Simulation summary

Calculations on a (1 1 0) slab of La5 Pt1 Zn4 (#123) (5.2 Å slab) with r2SCAN+SOC (remark: doubtful: it includes the strain energy of another functional's geometry) yield a surface energy of 0.86 J/m².
With HSE, we obtain for a (0 1 0) slab of Ge1 Pd5 Pt1 Si2 (#38) (11.2 Å slab) a density of states within about 0.2 eV of the Fermi energy of 0.188 states/eV per atom.
With LDA, we obtain for an ultrathin sheet of Cd1 O8 Sn7 (#25) (1L) (remark: doubtful) a VBM depth below vacuum of 5.24 eV.
Calculations on a (10-10) slab of Al1 Mg1 Zr1 (approximately 14 Å thick, indexed in the ordered unit cell, with In on the outermost Al sites) with GGA-PBEsol yield a mean distance to the closest neighbouring atom of 2.858 Å, a vertical distance between the top and bottom atoms of 11.86 Å and a nearest-neighbour separation between a substitutional atom and the host film of 2.866 Å.
Calculations on Ca4 La1 Se5 (#139) with PET-OMat-S (machine-learned potential) yield a Voigt–Reuss–Hill shear modulus of 32.40 GPa, a Young's modulus E in the Hill approximation of 80.42 GPa, a C11 of 93.75 GPa, a C12 of 44.53 GPa, a C13 of 19.24 GPa and a C33 of 112.7 GPa.
With GGA-PBEsol, we obtain for a (11-20) slab of Mo1 O6 Rb1 Te1 (#149) (5.3 Å slab) a surface energy of 0.32 J/m².
With r²SCAN, we obtain for a (11-20) slab of Ga2 In3 P2 Sb3 (#160) (6.5 Å slab) a surface energy of 0.48 J/m².
Calculations on Mn3 Sn1 (#225) with MS1 (remark: not the ground state) yield a density of states within about 0.4 eV of the Fermi energy of 0.932 states/eV per atom, a spin polarisation near the Fermi level of -57.91 % and a maximum local spin moment of 3.755 Bohr magnetons. Experiment gives Mn3 Sn1 (hexagonal, AB-stacked breathing kagome, P63/mmc) an ordered moment of 3 μB (for Mn, neutron diffraction).
Calculations on a (10-11) slab of Cu2 P2 Sn1 (#164) (5.9 Å slab) with LDA yield a density of states within about 0.2 eV of the Fermi energy of 0.535 states/eV per atom.
Calculations on the (110) surface of Cu7Al3 (C2/m) (7.1 Å film) with GGA-PBEsol yield a computed E_gap of 0.00 eV.
Calculations on Ta5 Ti5 W2 (#12) with r²SCAN yield a unit cell dimension a of 13.77 Å, a length of lattice vector b of 4.580 Å and a lattice parameter c of 7.957 Å.
With r2SCAN+D3(BJ), we obtain for Te substituting for I (site 3 of 3) in Ti2BrI5 (Amm2) (1 in 20) a unit cell dimension a of 6.532 Å, a length of lattice vector b of 12.37 Å, a lattice parameter c of 7.005 Å, an average bond length at the dopant site (2 nearest neighbors) of 2.623 Å and a relative variation of the volume per atom of -0.956 %.
With PBEsol+SOC, we obtain for an ultrathin sheet of Mn3 Rh1 Te8 (#166) (1L) an E_vac − EF of 4.75 eV.
Calculations on an ultrathin sheet of Cl1 Sc1 Se1 (#59) (1L) with rVV10 yield a formation energy from the elements of -1.91 eV/atom.
With r2SCAN+SOC, we obtain for neutral Te on the Ge site (Te_{Ge}) in Ge2 Sc7 Te2 (#44) (33-atom host supercell) a density of states within about 0.4 eV of the Fermi energy of 0.885 states/eV per atom.
With PBEsol+DMFT, we obtain for a (11-20) slab of Ge1 Mo1 Ru1 (#187) (10.5 Å slab) a maximum PM-phase persistent d-shell moment of 0.207 Bohr magnetons, a highest instantaneous on-site magnetic moment of the d electrons of 1.831 Bohr magnetons and a quasiparticle mass enhancement of 1.154.
Calculations on a (001) slab of Na2 O3 Ti1 (~8 Å thick, outermost Na replaced by Ag) with HSEsol yield a CBM depth below vacuum of 3.18 eV.
With HSE, we obtain for a (1 0 0) slab of Al2 Pd1 Ti3 (#65) (3.8 Å slab) (remark: doubtful: it includes the strain energy of another functional's geometry) a surface energy of 1.94 J/m².
With HSEsol, we obtain for a Mg dopant on a Pd site (Mg_{Pd}) in B2 PdCu (#221) (12.5% Mg doping) a density of states within about 0.4 eV of the Fermi energy of 0.179 states/eV per atom.
Calculations on the (110) surface of La2AgCu (Pmc21) (3.7 Å film) with WC yield an E_vac − EF of 2.99 eV.
With r2SCAN+D4, we obtain for neutral H in an interstitial position (H_{i}) in As1 In6 N5 (#8) (pure-element reservoirs, 36-atom supercell) an energy of formation of 0.32 eV.
With r2SCAN+D3(BJ)+SOC, we obtain for a neutral Pd vacancy in YPdGa2 (Cmcm) (32-atom cell, from the pure elements) an energy of formation of 2.63 eV.
Calculations on a Zn dopant on an Al site (Zn_{Al}) (site 3 of 4) in Al9 Co1 Mo1 Nb1 (#149) (sublattice concentration 1/27) with LDA yield a density of states within about 0.4 eV of the Fermi energy of 0.706 states/eV per atom.
Calculations on ScIn6GaN8 (Pm) with HSE yield a unit cell dimension a of 6.067 Å, a length of lattice vector b of 3.490 Å and a lattice parameter c of 11.18 Å.
Calculations on a (0 0 1) slab of Cr1 Nb1 Te5 (#11) (20.1 Å slab) with HISS (remark: doubtful: it includes the strain energy of another functional's geometry) yield a surface energy of 0.37 J/m².
Calculations on a (1 0 1) slab of Ca1 Fe2 Si2 (#139) (7.2 Å slab) with HSE yield an E_vac − EF of 4.41 eV.
With r2SCAN+SOC, we obtain for Hf substituting for Sc (8-fold site) in Sc5Ge3 (P63/mcm) (1 in 20) a substitution energy of 0.52 eV.
Calculations on Mg substituting for Mn in MnFeRh4Al2 (P4/mmm) (1 in 4) with r²SCAN yield a substitution energy of -0.06 eV.
Calculations on Cu1 Mo1 O8 W1 Y1 (#1) with HSE (remark: doubtful: it includes the strain energy of another functional's geometry) yield a ΔE_mix vs. P-1 YCuW2O8 and P-1 YCuMo2O8 of 2.178 meV/atom.
Calculations on Sn substituting for Ge in Sr3GeN3 (R-3) (1 in 6) with r2SCAN+D3(BJ) yield a substitution energy of 0.83 eV.
With r2SCAN+rVV10, we obtain for a neutral vacant La site (Va_{La}) in Al3 La1 Si1 (#107) (25-atom host supercell) a density of states within about 0.4 eV of the Fermi energy of 0.421 states/eV per atom.
With PBEsol+DMFT, we obtain for a neutral Li interstitial in Mg2CoWO6 (R3) (40-atom cell) a maximum PM-phase persistent d-shell moment of 2.852 Bohr magnetons and a highest instantaneous on-site magnetic moment of the d electrons of 2.882 Bohr magnetons.